* ordered Pb<sub>2</sub>ZnSe<sub>0.5</sub>Te<sub>2.5</sub> [#6]: HSE06@PBE theoretical smallest valence-to-conduction band gap at the same k-point 1.392 eV
* SrZnF<sub>4</sub> [#36], cell parameters taken from BaZnF<sub>4</sub>: DFT-LDA theoretical smallest valence-to-conduction band gap at the same k-point 4.183 eV
* TiSnS<sub>4</sub> [#164], -1.6% equibiaxial strain in (0001): HSE06 hybrid DFT theoretical smallest valence-to-conduction band gap at the same k-point 1.287 eV
* YSc2In3N6 [C2/m]: HSE03 theoretical smallest valence-to-conduction band gap at the same k-point 3.071 eV
* silver(I) carbonate (Ag<sub>2</sub>CO<sub>3</sub>) [#12]: DFT (PBE) theoretical smallest valence-to-conduction band gap at the same k-point 0.523 eV
* Tl<sub>12</sub>NFBr<sub>8</sub> [#83], under +4.5% shear between [001] and [100]: PW91 theoretical smallest valence-to-conduction band gap at the same k-point 1.056 eV
* La2TaNbO8 [C2]: PBEsol+SOC theoretical smallest valence-to-conduction band gap at the same k-point 3.918 eV
* ScGaP<sub>2</sub> [#156], pressure: 6 GPa: GW (G0W0 from PBE) theoretical smallest valence-to-conduction band gap at the same k-point 2.056 eV
* ordered HfS<sub>0.4</sub>Se<sub>1.6</sub> [#164], -1.5% equibiaxial strain in (0001): PBE+D3(BJ) (remark: doubtful: the gap is so narrow that the bands may be crossed or inverted) theoretical smallest valence-to-conduction band gap at the same k-point 1.134 eV
* Al<sub>5</sub>BN<sub>6</sub> [#156], pressure: 5 GPa: rev-vdW-DF2 theoretical smallest valence-to-conduction band gap at the same k-point 4.426 eV
* ordered Ge<sub>0.5</sub>Si<sub>0.5</sub>O<sub>2</sub> [#47], cell parameters taken from SnSiO<sub>4</sub>: HSE06@PBE theoretical smallest valence-to-conduction band gap at the same k-point 2.403 eV
* Pb<sub>3</sub>SnTi<sub>2</sub>O<sub>9</sub> [#8], uniaxial [010] strain of +0.5%: LDA+U (remark: doubtful: the cell may not be fully relaxed) theoretical smallest valence-to-conduction band gap at the same k-point 2.757 eV
* CsCu<sub>2</sub>Br<sub>3</sub> [#63]: r2SCAN meta-GGA theoretical smallest valence-to-conduction band gap at the same k-point 1.896 eV; vs lab value: optical gap = 3.89 eV (powder, photoluminescence excitation peak at room temperature)
* PbMgO<sub>2</sub> [#129]: HSEsol theoretical smallest valence-to-conduction band gap at the same k-point 2.840 eV
* KTlCl<sub>2</sub> [#164]: HSE06 hybrid DFT theoretical smallest valence-to-conduction band gap at the same k-point 4.514 eV
* LiAgF<sub>2</sub> [#141]: r2SCAN meta-GGA theoretical smallest valence-to-conduction band gap at the same k-point 2.251 eV
* SiGe [Cm]: PBEsol0 theoretical smallest valence-to-conduction band gap at the same k-point 2.187 eV
* SnO2 [P6222]: r2SCAN meta-GGA theoretical smallest valence-to-conduction band gap at the same k-point 2.780 eV; vs lab value: SnO2 (rutile, P42/mnm): band gap = 3.7 eV (0 K)
* wurtzite MgO [P63mc], +3% biaxial strain in the (11-20) plane: GW (G0W0 from PBE) theoretical smallest valence-to-conduction band gap at the same k-point 5.551 eV; vs lab value: unstrained MgO (rock-salt, Fm-3m): band gap = 7.8 eV (approximate)
* B<sub>3</sub>AlN<sub>2</sub>P<sub>2</sub> [#156]: GFN1-xTB (tight binding) theoretical smallest valence-to-conduction band gap at the same k-point 0.152 eV
* Y<sub>3</sub>InGa<sub>3</sub>AlN<sub>8</sub> [#6], uniaxial [001] strain of +1%: r2SCAN meta-GGA theoretical smallest valence-to-conduction band gap at the same k-point 2.012 eV
* PbMg<sub>3</sub>S<sub>2</sub>Se<sub>2</sub> [#65]: r2SCAN+D3(BJ) theoretical smallest valence-to-conduction band gap at the same k-point 2.548 eV
* HfSn<sub>2</sub>SiO<sub>8</sub> [#35], uniaxial [010] strain of -0.75%: HSE06@PBE theoretical smallest valence-to-conduction band gap at the same k-point 3.847 eV
* ordered W<sub>0.5</sub>Mo<sub>0.5</sub>Se<sub>1.5</sub>Te<sub>0.5</sub> [#156]: DFT (PBE) theoretical smallest valence-to-conduction band gap at the same k-point 0.629 eV